Computed values

RuMn3Ta2 (P6_3/mmc, #194) by r²SCAN => atomic volume 14 Å³ per atom
α-quartz BeF2 (P3_121, #152) by r²SCAN => atomic volume 11 Å³ per atom [experiment: volume 11.21 Å³/atom (100 K, diffraction)]
GaPtHf (Pnma, #62) by r²SCAN => atomic volume 17 Å³ per atom
ScTl2NaF6 (Fm-3m, #225) by r²SCAN => atomic volume 16 Å³ per atom
Ca4As2S (I-42d, #122) by r2SCAN+rVV10 => atomic volume 24 Å³ per atom
AlLaH6 (R-3m, #166) by r²SCAN => atomic volume 10 Å³ per atom
ordered Ge0.5Si0.5O2 (I-4, #82) by r²SCAN => atomic volume 15 Å³ per atom
delta-YH2 (Fm-3m) by r²SCAN => atomic volume 12 Å³ per atom [experiment: volume 12.02 Å³/atom (diffraction)]
K2HgSiTe4 (I-42m) by r2SCAN+rVV10 => atomic volume 33 Å³ per atom
LiPd2Bi (Fm-3m) by r2SCAN+rVV10 => atomic volume 17 Å³ per atom
MnP-type CoP by r²SCAN => atomic volume 11 Å³ per atom [experiment: volume 11.66 Å³/atom (diffraction)]
rhodonite (MnSiO3) (P-1) by r2SCAN+U => atomic volume 12 Å³ per atom [experiment: volume 11.50 Å³/atom (diffraction)]